{"compound": "In₂F₃", "space_group": "C2/m, monoclinic", "system": "(001)-plane biaxial strain: +1.5%, cell clamped out of plane", "method": "HSE06+BSE", "binding energy of the lowest direct exciton [eV]": 0.574, "energy of the lowest bright exciton [eV]": 2.417}
{"compound": "ordered In₀.₅Al₀.₅S", "space_group": "C2/m, monoclinic", "method": "rev-vdW-DF2", "formation energy [eV per atom]": -0.91}
{"compound": "MgSe", "space_group": "R3m", "method": "N12", "volume [Å³ per atom]": 25.7}
{"compound": "Rb₂InBiCl₆", "space_group": "R3, rhombohedral", "method": "MACE-MPA-0 (machine-learned potential)", "remark": "without LO-TO splitting", "highest zone-center phonon [cm⁻¹]": 235}
{"compound": "BaLaMn₂S₅", "space_group": "P4/mmm, tetragonal", "system": "at 2 GPa", "method": "PBEsol+SOC", "magnetic moment [μB per atom]": 0.90}
{"compound": "Hf3Ir2PdZnIn2", "space_group": "Amm2", "method": "GGA-PBEsol", "density of states within about 0.2 eV of the Fermi level [states/eV per atom]": 0.578}
{"compound": "BaPdS2", "space_group": "Cmcm", "method": "GGA-PBEsol", "volume [Å³ per atom]": 24.7}
{"compound": "LuClAt₂", "space_group": "R3m, rhombohedral", "method": "r²SCAN+D3(BJ)", "calculated smallest direct gap [eV]": 2.301}
{"compound": "LuHI2", "space_group": "P63/mmc", "method": "ωB97X", "calculated smallest direct gap [eV]": 8.586}
{"compound": "Hg₂MgO₃", "space_group": "Cmc2₁, orthorhombic", "method": "SevenNet-l3i5 (machine-learned potential)", "shear modulus (Hill average) [GPa]": 18.45, "Young's modulus (Hill average) [GPa]": 51.70, "Poisson's ratio (Hill average)": 0.401, "longitudinal speed of sound in a polycrystal [km/s]": 3.715, "transverse speed of sound in a polycrystal [km/s]": 1.508, "elastic Debye temperature [K]": 201.1}
{"compound": "C24H20ClNO2Te2", "space_group": "P-1", "method": "rev-vdW-DF2", "remark": "doubtful", "electron effective mass [electron masses]": 7.95}
{"compound": "Pd₂CuSn", "space_group": "P4/mmm, tetragonal", "method": "OFR2", "calculated band gap [eV]": 0.00}
{"compound": "Pd₅Hf", "space_group": "Cmmm, orthorhombic", "method": "SOGGA", "remark": "doubtful: it includes the strain energy of another functional's geometry", "formation energy [eV per atom]": -0.63}
{"compound": "Ag₂Cu₇", "space_group": "Immm, orthorhombic", "method": "EAM (force field)", "lowest optical phonon at the zone centre (negative if imaginary) [cm⁻¹]": 49.11}
{"compound": "Cu₂Pb₂PBi₃", "space_group": "C2, monoclinic", "method": "PET-MAD-S 1.6 (machine-learned potential)", "bulk modulus [GPa]": 46}
{"compound": "C₁₆H₈Br₂P₂O₂", "space_group": "P2₁/c, monoclinic", "method": "LDA", "remark": "doubtful: the cells may differ in a second way, such as a distortion that only some of them made, so their differences needn't come from the stated change", "hole mass (harmonic mean over directions) [m_e]": 0.680}
{"compound": "CIN", "space_group": "Pmmn, orthorhombic", "method": "rVV10", "remark": "doubtful: it relaxed to a cell whose proportions differ from the given one's by over 8%", "volume [Å³ per atom]": 25.3}
{"compound": "Y₃Ru₂Zn₄", "space_group": "C2/m, monoclinic", "method": "r²SCAN", "density of states within about 0.2 eV of the Fermi level [states/eV per atom]": 0.575, "shear modulus (Hill average) [GPa]": 26.14, "Young's modulus (Hill average) [GPa]": 70.28, "Poisson's ratio (Hill average)": 0.344, "longitudinal speed of sound in a polycrystal [km/s]": 3.981, "transverse speed of sound in a polycrystal [km/s]": 1.941}
{"compound": "orthorhombic CrB", "system": "+4.5% [001]/[010] shear strain", "method": "GGA-PBEsol", "density of states within about 0.2 eV of the Fermi level [states/eV per atom]": 0.668, "mean Fermi velocity [10⁵ m/s]": 3.409, "energy relative to the unstrained cell [meV/atom]": 12.40, "shear stress [GPa]": 10.75}
{"compound": "CuTa₂O₆", "space_group": "Cmmm, orthorhombic", "method": "HLE17", "largest spin moment on one atom [μB]": 0.590}
{"compound": "cubic BaSi₂", "system": "-0.75% isotropic strain within the (001) plane", "observed": "unstrained BaSi2 (P-3m1): volume 25.20 Å³/atom (diffraction)", "method": "r²SCAN", "volume [Å³ per atom]": 25.2}
{"compound": "Hf₄Ta₄Ti₇Mn", "space_group": "P4̄3m, cubic", "system": "using the Hf₄Ta₄MnRu₇ cell parameters", "method": "OFR2", "calculated band gap [eV]": 0.00}
{"compound": "Nb₃VAu₂", "space_group": "P1̄, triclinic", "method": "PET-OMAD-S (machine-learned potential)", "bulk modulus [GPa]": 175}
{"compound": "InGaS₃", "space_group": "Cmc2₁, orthorhombic", "system": "-2.4% isotropic strain within the (010) plane", "method": "r²SCAN+D3(BJ)", "volume [Å³ per atom]": 21.6}